How well do first-principles methods describe EuPtGe3 (I4mm)?

Net moment: calculated: DFT (r2SCAN) 0 μB/atom; PBEsol+SOC 1.335 μB/atom; DFT (PBEsol) 1.347 μB/atom; optPBE-vdW 1.348 μB/atom; TASK 1.352 μB/atom; DFT (PBE) 0 μB/atom; hybrid DFT (HSE06) 1.385 μB/atom; LDA (VWN) 1.36 μB/atom | lab: 1.3 μB (saturation moment per atom, BaNiSn3-type tetragonal, single crystal, in a saturating field, 1.85 K, magnetisation)
Lattice constant c: calculated: DFT (PBEsol) 9.951 Å | lab: 10.062 Å (293 K, Guinier powder XRD); 10.115 Å (powder X-ray diffraction)
Volume: calculated: DFT (PBE) 20.6 Å³/atom; PET-OMat-S (machine-learned potential) 20.55 Å³/atom; DFT (r2SCAN) 20.1 Å³/atom; MACE-MPA-0 (machine-learned potential) 20.71 Å³/atom; DFT (PBEsol) 19.6 Å³/atom; SevenNet-l3i5 (machine-learned potential) 20.73 Å³/atom | lab: 20.05 Å³/atom (293 K, diffraction)
Lattice constant a: calculated: DFT (PBEsol) 4.439 Å | lab: 4.463 Å (293 K, Guinier powder XRD); 4.475 Å (powder X-ray diffraction)